{"compound": "Lu2ZnPtO6", "space_group": "P21/c", "method": "DFT (r2SCAN)", "volume [Å³/atom]": 11.3}
{"compound": "CH4O2Se", "space_group": "P21", "method": "r2SCAN+D4", "volume [Å³/atom]": 10.9}
{"compound": "Ta2Co5BeB2", "space_group": "P4/mbm", "method": "DFT-PBE", "volume [Å³/atom]": 10.5}
{"compound": "SrMnO2", "space_group": "P63mc", "method": "DFT (r2SCAN)", "volume [Å³/atom]": 15.5}
{"compound": "zincblende GaP", "experiment": "volume 20.24 Å³/atom (diffraction)", "method": "DFT (r2SCAN)", "volume [Å³/atom]": 20.2}
{"compound": "Cs2MoO3(SeO3)", "space_group": "Pnma", "method": "r2SCAN+U", "volume [Å³/atom]": 20.4}
{"compound": "Li2NiGe", "space_group": "R-3m", "method": "DFT (r2SCAN)", "volume [Å³/atom]": 12.5}
{"compound": "LiVO3", "space_group": "C2/c", "method": "r2SCAN+rVV10", "volume [Å³/atom]": 9.9}
{"compound": "EuB6", "space_group": "Pm-3m", "experiment": "volume 10.51 Å³/atom (diffraction)", "method": "DFT (r2SCAN)", "volume [Å³/atom]": 10.2}
{"compound": "LaPtIn4", "space_group": "P4/mmm", "method": "DFT (r2SCAN)", "volume [Å³/atom]": 24.0}
{"compound": "MnPtBe2", "space_group": "Fm-3m", "method": "DFT (r2SCAN)", "volume [Å³/atom]": 11.0}
{"compound": "Na5Ti3O8", "space_group": "R-3m", "method": "r2SCAN+rVV10", "volume [Å³/atom]": 10.6}
{"compound": "Zr2BeSiSb2", "space_group": "P-4m2", "method": "DFT (r2SCAN)", "volume [Å³/atom]": 20.4}
{"compound": "HfTaReOs", "space_group": "Pnma", "method": "DFT-PBE", "volume [Å³/atom]": 16.8}
{"compound": "LiTi2V2O6", "space_group": "C2/m", "method": "DFT (r2SCAN)", "volume [Å³/atom]": 9.8}
{"compound": "Ge2SiO6", "space_group": "C2", "method": "r2SCAN+rVV10", "volume [Å³/atom]": 12.9}
{"compound": "AgAlI4", "space_group": "I-4", "method": "DFT-PBE", "volume [Å³/atom]": 44.9}
{"compound": "TlCrF3", "space_group": "I4/mcm", "method": "r2SCAN+U", "volume [Å³/atom]": 15.4}
{"compound": "MnHfF8", "space_group": "C2/c", "method": "r2SCAN+rVV10", "volume [Å³/atom]": 11.7}
{"compound": "CaGaAl", "space_group": "P-6m2", "method": "DFT (r2SCAN)", "volume [Å³/atom]": 22.8}
{"compound": "BaBe2Si2O7", "space_group": "C2", "experiment": "BaBe2Si2O7 (Pmn21): volume 11.17 Å³/atom (diffraction)", "method": "DFT (r2SCAN)", "volume [Å³/atom]": 11.2}
{"compound": "Li5BrCl4", "space_group": "I4/m", "method": "DFT-PBE", "volume [Å³/atom]": 17.9}
{"compound": "NaLi2As", "space_group": "Fm-3m", "method": "DFT (r2SCAN)", "volume [Å³/atom]": 16.3}
{"compound": "Cs2RbHgF6", "space_group": "Fm-3m", "method": "DFT (r2SCAN)", "volume [Å³/atom]": 22.0}
{"compound": "Zr7Cu2Te2", "space_group": "C2/m", "system": "no spin", "method": "DFT (r2SCAN)", "volume [Å³/atom]": 20.9}
{"compound": "KPt2Si2", "space_group": "I4/mmm", "method": "DFT (r2SCAN)", "volume [Å³/atom]": 19.4}
{"compound": "Sr3Nb2O8", "space_group": "R-3m", "method": "hybrid DFT (HSE06)", "volume [Å³/atom]": 15.8}
{"compound": "NiPdBi2", "space_group": "P-3m1", "method": "DFT (r2SCAN)", "volume [Å³/atom]": 20.9}
{"compound": "Cs5BiCrO3", "space_group": "Cmcm", "method": "DFT (r2SCAN)", "volume [Å³/atom]": 38.0}
{"compound": "BiZnO2Br", "space_group": "P4mm", "method": "r2SCAN+rVV10", "volume [Å³/atom]": 18.8}
{"compound": "BaPtSn", "space_group": "Pnma", "method": "DFT (r2SCAN)", "volume [Å³/atom]": 26.4}
{"compound": "KPdAs3", "space_group": "Cmcm", "method": "HSEsol", "volume [Å³/atom]": 32.6}